Task: estimate the PBE+D3(BJ) result for the (100) surface of GaAl2N2As [P21] (10.3 Å film).
Answer: calculated band gap 1.50 eV

When bulk MgO6Ta2 (P42/mnm) is measured, the band gap is 4.28 eV (absorption edge in optical transmission).
Task: estimate the HSE06@PBE result for trirutile MgO6Ta2 (001) (d_slab = 9.2 Å).
Answer: calculated band gap 4.59 eV